Simulation summary

At the r2SCAN meta-GGA level, NaTlSe2 in R-3m shows a formation enthalpy of -0.66 eV per atom.
At the DFT (PBEsol) level, cubic Na₃OI in Pm3̄m shows a formation enthalpy of -1.34 eV per atom.
According to PET-OMAD-S (machine-learned potential), tetragonal TaZrC₂ (tantalum zirconium carbide) in P4̄m2 has a formation enthalpy of -0.20 eV per atom.
At the rVV10 level, hexagonal TaW₂CN₂ in P6̄m2 shows a formation enthalpy of -0.52 eV per atom.
According to PET-OMAD-S (machine-learned potential), monoclinic CdHg₃S₄ (cadmium mercury sulfide) in Cm has a formation enthalpy of -0.30 eV per atom.
According to PBEsol+D3(BJ), Sr6SnPbO2 in Fm-3m has a formation enthalpy of -1.79 eV per atom.
According to PET-OMat-S+D3(BJ) (machine-learned potential), tetragonal Ga₄PAsSb₂ in I4̄2m has a formation enthalpy of -0.17 eV per atom.
According to vdW-DF2, NbRuRhCu in P4mm (remark: doubtful: it includes the strain energy of another functional's geometry) has a formation enthalpy of -0.14 eV per atom.
At the MACE-MPA-0 (machine-learned potential) level, TiAlCu2 in P4mm shows a formation enthalpy of -0.21 eV per atom.
At the r2SCAN meta-GGA level, C15 TaV2 in Fd-3m shows a formation enthalpy of -0.12 eV per atom.
According to DFT (PBE), rhombohedral yttrium oxyfluoride in R3̄m has a formation enthalpy of -3.89 eV per atom. When it is measured, the formation enthalpy is -1235 kJ/mol (powder, 298 K, oxide melt drop solution calorimetry).
At the DFT-LDA level, K2MgF4 in I4/mmm (remark: doubtful: it includes the strain energy of another functional's geometry) shows a formation enthalpy of -3.34 eV per atom.